DFT results

- CoPt2PdGe4 (Pm): PET-OMat-S (machine-learned potential) (remark: without LO-TO splitting) highest-frequency Γ mode without LO–TO splitting 260 cm-1
- Ag3SH2 (Immm): SevenNet-l3i5 (machine-learned potential) (remark: doubtful: it relaxed to a cell whose proportions differ from the given one's by over 8%; without LO-TO splitting) highest-frequency Γ mode without LO–TO splitting 770 cm-1
- ZnTa2O6 (P42/mnm): BEEF-vdW (remark: without LO-TO splitting) highest-frequency Γ mode without LO–TO splitting 851 cm-1
- alpha-cristobalite GeO2 (P41212): rev-vdW-DF2 (remark: without LO-TO splitting) highest-frequency Γ mode without LO–TO splitting 837 cm-1; vs lab value: GeO2 (rutile, P42/mnm): highest zone-centre phonon = 870 cm⁻¹ (single crystal, nonpolarized backscattering Raman)
- Mn7Ni (Pmmm): PBEsol (remark: doubtful; without LO-TO splitting) highest-frequency Γ mode without LO–TO splitting 295 cm-1
- Al7NSb6 (I-4m2): MACE-MPA-0 (machine-learned potential) (remark: without LO-TO splitting) highest-frequency Γ mode without LO–TO splitting 370 cm-1
- Ba3Ge4 (Immm): PET-OMAD-S (machine-learned potential) (remark: without LO-TO splitting) highest-frequency Γ mode without LO–TO splitting 220 cm-1
- TlVS2O8 (C2/m): PET-OMat-S (machine-learned potential) (remark: without LO-TO splitting) highest-frequency Γ mode without LO–TO splitting 1194 cm-1
- CoZrF6 (I4/m): MACE-MPA-0 (machine-learned potential) (remark: without LO-TO splitting) highest-frequency Γ mode without LO–TO splitting 608 cm-1
- ScAsS (P4/nmm): PBEsol (remark: without LO-TO splitting) highest-frequency Γ mode without LO–TO splitting 284 cm-1
- tantalum dioxide (TaO2) (I41/a), +1.5% shear strain between [110] and [001]: MACE-MPA-0 (machine-learned potential) (remark: without LO-TO splitting) highest-frequency Γ mode without LO–TO splitting 669 cm-1
- C24H12Cl4N4O2S8 (P-1), at 1 GPa: r²SCAN+D3(BJ) (remark: without LO-TO splitting) highest-frequency Γ mode without LO–TO splitting 3287 cm-1
- NiCu2Sn4 (C2/m): HSE06 (remark: without LO-TO splitting) highest-frequency Γ mode without LO–TO splitting 233 cm-1
- Pt5AlGe (P4/mmm): HSE06 (remark: without LO-TO splitting) highest-frequency Γ mode without LO–TO splitting 250 cm-1
- Ti8Fe6CoIr (I4/mmm): PBEsol (remark: without LO-TO splitting) highest-frequency Γ mode without LO–TO splitting 375 cm-1
- CaPdSi2Ge (I4mm): PBEsol (remark: without LO-TO splitting) highest-frequency Γ mode without LO–TO splitting 327 cm-1
- SrPt2Zn3 (Cmcm): PET-OMat-S (machine-learned potential) (remark: without LO-TO splitting) highest-frequency Γ mode without LO–TO splitting 247 cm-1
- Na5BiO5 (C2/m): SevenNet-0 (machine-learned potential) (remark: without LO-TO splitting) highest-frequency Γ mode without LO–TO splitting 518 cm-1
- Pt8Ag (I4/mmm): SevenNet-l3i5 (machine-learned potential) (remark: without LO-TO splitting) highest-frequency Γ mode without LO–TO splitting 162 cm-1
- B4P3As (P3m1), +2.4% shear strain between [11-20] and [1-100]: PBEsol (remark: without LO-TO splitting) highest-frequency Γ mode without LO–TO splitting 787 cm-1
- La2Pt3Cd3 (Amm2): MACE-MPA-0 (machine-learned potential) (remark: without LO-TO splitting) highest-frequency Γ mode without LO–TO splitting 137 cm-1
- MgAgCl3 (P21/m): PBEsol (remark: without LO-TO splitting) highest-frequency Γ mode without LO–TO splitting 342 cm-1
- Mg5ZnS4Te2 (P3m1): PET-MAD-S 1.6+D3(BJ) (machine-learned potential) (remark: without LO-TO splitting) highest-frequency Γ mode without LO–TO splitting 405 cm-1
- CF3I (Cmce), at 0.5 GPa: rVV10 (remark: without LO-TO splitting) highest-frequency Γ mode without LO–TO splitting 1089 cm-1